Simulation summary

Ti2HfMoSi4 in Pmm2, No. 25 by LAK -> calculated band gap 0.00 eV
SrRuO3 in Pnma by PBE -> calculated band gap 0.00 eV; vs experimental value: band gap = 0 eV (a metal, no gap)
TlGaSeTe in P42/mcm, No. 132 by PBE0@PBE -> calculated band gap 1.13 eV
HgMgSeTe in Pmm2, No. 25 by PBE0 -> calculated band gap 1.76 eV